DFT results

When B20-type MnGe is calculated with HISS, the D(E) averaged from about 0.2 eV below to about 0.2 eV above EF is 0.294 states/eV per atom, the DOS spin polarization near EF is -9.02 % and the largest local magnetic moment (spin contribution) is 4.270 μ_B. As measured, it has an ordered moment of 1.83 μB (B20 cubic, for Mn, 10 K, neutron powder diffraction).
When PtRh₂V in Ama2 is calculated with DFT-HSE06, the D(E) averaged from about 0.2 eV below to about 0.2 eV above EF is 0.537 states/eV per atom.
When Al₅P₂As₂Bi in R3m (-1.5% isotropic strain within the (0001) plane) is calculated with r2SCAN+SOC, the D(E) averaged from about 0.2 eV below to about 0.2 eV above EF is 0.073 states/eV per atom.
We ran DFT-r2SCAN on B19 IrW (-0.8% isotropic strain within the (001) plane) and found that its D(E) averaged from about 0.2 eV below to about 0.2 eV above EF is 0.601 states/eV per atom, its average Fermi velocity is 5.987 10⁵ m/s, its strain energy Es is 4.641 meV per atom and its mean in-plane stress (negative in compression) is -6.085 GPa.
We ran DFT-r2SCAN on AlB2-type Ga₂Ba in P6/mmm and found that its D(E) averaged from about 0.2 eV below to about 0.2 eV above EF is 0.555 states/eV per atom, its average Fermi velocity is 3.455 10⁵ m/s, its free-carrier plasma energy averaged over all directions is 2.919 eV, its free-carrier plasma energy in the ab plane is 3.371 eV, its intraband plasma energy for polarisation parallel to the c axis is 1.684 eV and its direction-averaged ρλ is 26.30 10⁻¹⁶ Ω m².
We ran DFT-r2SCAN on Heusler SnCo₂Nb and found that its D(E) averaged from about 0.2 eV below to about 0.2 eV above EF is 0.410 states/eV per atom, its average Fermi velocity is 3.241 10⁵ m/s, its DOS spin polarization near EF is 91.94 % and its largest local magnetic moment (spin contribution) is 1.440 μ_B.
When RhMo₂ in I4/mmm is calculated with r2SCAN+SOC, the D(E) averaged from about 0.2 eV below to about 0.2 eV above EF is 0.448 states/eV per atom, the average Fermi velocity is 6.611 10⁵ m/s, the free-carrier plasma energy averaged over all directions is 6.413 eV, the free-carrier plasma energy in the ab plane is 6.721 eV, the intraband plasma energy for polarisation parallel to the c axis is 5.747 eV and the direction-averaged ρλ is 9.550 10⁻¹⁶ Ω m².
When CdZr₄Sc in Cmmm is calculated with HSEsol (remark: doubtful: it relaxed to a cell whose proportions differ from the given one's by over 8%), the D(E) averaged from about 0.2 eV below to about 0.2 eV above EF is 0.560 states/eV per atom.
When Sn₄CuPd₂ in R-3m is calculated with N12, the D(E) averaged from about 0.2 eV below to about 0.2 eV above EF is 0.371 states/eV per atom.
We ran rVV10 on MoZrS₃Te in P3m1 and found that its D(E) averaged from about 0.2 eV below to about 0.2 eV above EF is 0.525 states/eV per atom, its Hill-averaged shear modulus GH is 18.04 GPa, its isotropic Young's modulus in the Voigt–Reuss–Hill (VRH) scheme is 46.99 GPa, its C11 is 98.08 GPa, its C12 is 31.78 GPa and its C13 is 17.54 GPa.
When Al₂InBSb₄ in R3m is calculated with vdW-DF3-opt2, the D(E) averaged from about 0.2 eV below to about 0.2 eV above EF is 0.067 states/eV per atom.
When VSb₂ in I4/mcm (ε_biax = -3% in the (110) plane, all other strains zero) is calculated with DFT-HSE06, the D(E) averaged from about 0.2 eV below to about 0.2 eV above EF is 0.417 states/eV per atom, the strain energy Es is 35.24 meV per atom and the mean in-plane stress (negative in compression) is -10.44 GPa.
We ran TPSS on Si3C in Imm2 and found that its D(E) averaged from about 0.2 eV below to about 0.2 eV above EF is 0.115 states/eV per atom.
We ran HSE03 on GeSi7C2 in R3m (-3% biaxial strain in the (0001) plane) and found that its D(E) averaged from about 0.2 eV below to about 0.2 eV above EF is 0.104 states/eV per atom, its strain energy Es is 20.37 meV per atom and its mean in-plane stress (negative in compression) is -6.234 GPa.
When PdCo₂FeN in P4/mmm is calculated with DFT-r2SCAN, the D(E) averaged from about 0.2 eV below to about 0.2 eV above EF is 0.569 states/eV per atom, the DOS spin polarization near EF is -75.04 % and the largest local magnetic moment (spin contribution) is 2.938 μ_B.
We ran AM05 on Pt2AgZn in P4/mmm (at 6 GPa) and found that its D(E) averaged from about 0.2 eV below to about 0.2 eV above EF is 0.319 states/eV per atom.
We ran r2SCAN+D3(BJ)-ATM on SbSO in I4/mmm and found that its D(E) averaged from about 0.2 eV below to about 0.2 eV above EF is 0.063 states/eV per atom.
When Al₂MgGe₂ in P-3m1 is calculated with rev-vdW-DF2, the D(E) averaged from about 0.2 eV below to about 0.2 eV above EF is 0.206 states/eV per atom.
When TaWGeSi₃ in Amm2 is calculated with WC, the D(E) averaged from about 0.2 eV below to about 0.2 eV above EF is 0.247 states/eV per atom.
When AuMo₂C in R-3m (lattice parameters set to Nb₂AuC values) is calculated with SOGGA, the D(E) averaged from about 0.2 eV below to about 0.2 eV above EF is 0.688 states/eV per atom and the average Fermi velocity is 3.845 10⁵ m/s.
We ran AM05 on In₂GaAs₂Bi in Cm and found that its D(E) averaged from about 0.2 eV below to about 0.2 eV above EF is 0.049 states/eV per atom.
We ran rev-vdW-DF2 on Pt₂HfLaGe₂ in P-3m1 and found that its D(E) averaged from about 0.2 eV below to about 0.2 eV above EF is 0.481 states/eV per atom.
When Ag₂BaP₂ in I4/mmm (lattice parameters set to BaCu₂P₂ values) is calculated with TM, the D(E) averaged from about 0.2 eV below to about 0.2 eV above EF is 0.463 states/eV per atom.
We ran r2SCAN+rVV10 on Ag₂Ni₃La in Cmmm (lattice parameters set to LaNi₃Cu₂ values) and found that its D(E) averaged from about 0.2 eV below to about 0.2 eV above EF is 0.497 states/eV per atom.
When AlPdTi in P-62m is calculated with DFT-PBEsol, the D(E) averaged from about 0.2 eV below to about 0.2 eV above EF is 0.747 states/eV per atom, the Hill-averaged shear modulus GH is 49.35 GPa, the isotropic Young's modulus in the Voigt–Reuss–Hill (VRH) scheme is 132.7 GPa, the C11 is 247.5 GPa, the C12 is 113.4 GPa and the C13 is 130.3 GPa.
We ran DFT-r2SCAN on Zn₂Ir in P-62m and found that its D(E) averaged from about 0.2 eV below to about 0.2 eV above EF is 0.342 states/eV per atom.
When Ti3W5 in Pmm2 is calculated with DFT-HSE06, the D(E) averaged from about 0.2 eV below to about 0.2 eV above EF is 0.783 states/eV per atom.
We ran LDA (VWN) on ZnNi₂Pt in I-4m2 and found that its D(E) averaged from about 0.2 eV below to about 0.2 eV above EF is 1.260 states/eV per atom, its average Fermi velocity is 2.039 10⁵ m/s, its DOS spin polarization near EF is -46.37 % and its largest local magnetic moment (spin contribution) is 0.452 μ_B.
When Ti3VGa2N2 in P3m1 is calculated with DFT-PBEsol, the D(E) averaged from about 0.2 eV below to about 0.2 eV above EF is 0.508 states/eV per atom, the Hill-averaged shear modulus GH is 121.4 GPa, the isotropic Young's modulus in the Voigt–Reuss–Hill (VRH) scheme is 296.9 GPa, the C11 is 330.9 GPa, the C12 is 90.18 GPa and the C13 is 112.7 GPa.
When FeVF₆ in R-3 (ε_biax = +2% in the (0001) plane, all other strains zero) is calculated with optB88-vdW, the D(E) averaged from about 0.2 eV below to about 0.2 eV above EF is 0.587 states/eV per atom, the DOS spin polarization near EF is -100 % and the largest local magnetic moment (spin contribution) is 3.855 μ_B.
We ran HSEsol on TiPtSi in P63mc (on the lattice of TiCoSi) and found that its D(E) averaged from about 0.2 eV below to about 0.2 eV above EF is 0.259 states/eV per atom.
When NiV₂Si₂ in P4/mbm is calculated with WC, the D(E) averaged from about 0.2 eV below to about 0.2 eV above EF is 0.858 states/eV per atom.